Task: estimate the PET-MAD-S 1.6+D3(BJ) (machine-learned potential) result for Be2YN2Cl (space group P-6m2).
Answer: atomic volume 12 Å^3/atom

Q: What does PET-MAD-S 1.6+D3(BJ) (machine-learned potential) give for B8N6PAs (space group Pmm2) (at 1.5 GPa)?
A: The atomic volume is 10 Å^3/atom.

Task: estimate the MACE-MPA-0 (machine-learned potential) result for HfNbO4 (space group I-4m2).
Answer: atomic volume 14 Å^3/atom

In the lab, LiCl (Fm-3m) shows a volume of 17.00 Å³/atom (diffraction).
Q: What does PBE+D3 give for LiCl (space group P63mc)?
A: The atomic volume is 20 Å^3/atom.

Q: What does PET-OMAD-S (machine-learned potential) give for CaCo2S4 (space group Fd-3m)?
A: The atomic volume is 18 Å^3/atom.

Task: estimate the PET-OMat-S (machine-learned potential) result for LiInO2 (space group I4_1/amd) (biaxially strained by +3.6% in the (100) plane).
Answer: atomic volume 12 Å^3/atom

Q: What does GGA-PBE give for LiBiO3 (space group R-3c) (-1% biaxial strain in the (0001) plane)?
A: The atomic volume is 12 Å^3/atom.

In the lab, ScAg (Pm-3m) shows a volume of 19.86 Å³/atom (diffraction).
Task: estimate the SevenNet-0 (machine-learned potential) result for CsCl-type ScAg.
Answer: atomic volume 20 Å^3/atom